DFT results

Formula  Space group  System  Method  Result  measured
mercuric sulfate  Pmn2_1, no. 31  -  HSE06  computed band gap 3.25 eV  band gap = 4.13 eV (298 K, UV-Vis-NIR transmittance)
Al5As3S3  Pmc2_1, no. 26  (1 0 0) slab  r²SCAN+rVV10  surface energy 0.76 J/m²  -